PBE gives AlB2-type calcium disilicide (space group #191) a volume of 20 Å³ per atom. As measured, CaSi2 (P-3m1) has a volume of 22.25 Å³/atom (diffraction).

LDA predicts that vacancy-ordered double perovskite rubidium hexachlorotellurate(IV) (space group #225) has a volume of 26 Å³ per atom. Experiment gives Rb2TeCl6 (Fm-3m) a volume of 29.77 Å³/atom (diffraction).